First-principles data

Crystal; Space group; Theory; Remark; Volume [Å³ per atom]; experimental value
Na2Mg(CO3)2; R-3; PBEsol, at 300 K with vibrations, on the crystal relaxed again in that; -; 10.8; volume = 10.54 Å³/atom (diffraction)
Lu₅Sn₃; P6₃/mcm; DFT-PBEsol; -; 25.5; -
Na₂ZnGe₂Se₆; I4/mcm; r²SCAN+D3; -; 25.4; volume = 25.62 Å³/atom (293 K, diffraction)
Magnéli phase V₅O₉; -; RPBE; -; 10.4; volume = 9.99 Å³/atom (diffraction)
CsCl-type TlCl; -; DFT-PBEsol; -; 26.8; volume = 29.68 Å³/atom (diffraction)
rutile-type MgH₂; -; SCAN; -; 9.9; volume = 10.27 Å³/atom (diffraction)
n = 2 Ruddlesden–Popper Sr₃Ti₂O₇; -; DFT-HSE06; -; 12.8; volume = 12.92 Å³/atom (diffraction)
chalcopyrite ZnSnAs2; I-42d; r²SCAN+D4; -; 25.0; volume = 25.04 Å³/atom (diffraction)
Th3P4-type La₃S₄; -; SCAN; -; 23.9; volume = 23.76 Å³/atom (diffraction)
B33 HfPt; Cmcm; DFT-r2SCAN; -; 18.7; HfPt (Pm-3m): volume = 16.85 Å³/atom (diffraction)
clinopyroxene CaFeSi₂O₆; -; optB86b-vdW; -; 11.1; volume = 11.23 Å³/atom (100 K, diffraction)
KNbO₃; Pm3̄m; DFT-HSE06; -; 12.6; KNbO3 (P4mm): volume = 12.98 Å³/atom (diffraction)
ErSi; Cmcm; OFR2; -; 20.5; volume = 20.52 Å³/atom (diffraction)
CsLiSO₄; Pnma; vdW-DF2; -; 16.9; volume = 16.19 Å³/atom (diffraction)
CsCl-type NH₄Cl; P4̄3m; AM05; -; 9.4; -
ottemannite Sn2S3; Pnma; PBE0; -; 25.2; volume = 23.34 Å³/atom (diffraction)
Na₂MnGe₂Se₆; I4/mcm; vdW-DF2; -; 29.3; volume = 26.19 Å³/atom (153 K, diffraction)
beta-K3AlF6; I4/m; PBE+D3; -; 15.5; -
almandine garnet Fe₃Al₂Si₃O₁₂; -; r²SCAN+rVV10; -; 9.5; volume = 9.57 Å³/atom (293 K, diffraction)
tetragonal ZnF₂; -; DFT-HSE06; -; 11.8; volume = 11.55 Å³/atom (diffraction)
Ca₂ZnSi₂O₇; P4̄2₁m; r²SCAN+D3; -; 12.5; volume = 12.80 Å³/atom (diffraction)
pyrite-type PtSb₂; Pa3̄; revPBE; -; 23.8; volume = 22.28 Å³/atom (diffraction)
rock-salt LaP; Fm3̄m; r²SCAN0; -; 28.0; volume = 27.18 Å³/atom (diffraction)
SbAs; R3m; revPBE+D3; -; 24.2; SbAs (R-3m): volume = 25.35 Å³/atom (diffraction)
WOCl₄; I4; RPBE; it relaxed far from the starting structure; 42.1; volume = 23.94 Å³/atom (diffraction)
PbB4O7; Pmn21; DFT-PBE; -; 8.8; volume = 8.58 Å³/atom (293 K, diffraction)
Na₂Ti₂Sb₂O; I4/mmm; r²SCAN+rVV10; -; 20.2; volume = 20.40 Å³/atom (diffraction)
Nb₄AlC₃ MAX phase; -; rev-vdW-DF2; -; 12.9; -
Sr₃Cu₂Sc₂O₅S₂; I4/mmm; PBE0; -; 15.4; volume = 15.42 Å³/atom (diffraction)
Cu₂CdSiS₄; Pmn2₁; MS2; -; 19.1; volume = 19.24 Å³/atom (diffraction)
Ba₃Bi₂TeO₉; P3̄c1; DFT (LDA); -; 15.8; volume = 16.41 Å³/atom (diffraction)
BSb; F-43m; revPBE+D3; -; 17.6; -